Calculated properties

crystal  space group  system  method  remark  result  measured
SSe₅SnZr₂  Cm, no. 8  (001) biaxial strain, ε = +0.8%  BEEF-vdW  -  strain energy 0.961 meV atom⁻¹; avg. in-plane stress (+ = tension) 0.696 GPa  -
Au₂LaLi₂  I4/mmm, no. 139  (001) biaxial strain, ε = +1.6%  CHGNet 0.3.0 (machine-learned potential)  doubtful: it relaxed to a cell whose proportions differ from the given one's by over 8%  strain energy 1.999 meV atom⁻¹; avg. in-plane stress (+ = tension) 0.901 GPa  -
Mg₂SiTe₄  I4̄2m, no. 121  -  WC  doubtful: the differences between the cells may be largely numerical noise or rounding  stiffness matrix element C44 16.39 GPa  -
Sb2O3  Pmmn  -  optB88-vdW  -  mean atomic volume 16.7 Å³ per atom  Sb2O3 (Fd-3m): volume = 17.17 Å³/atom (diffraction)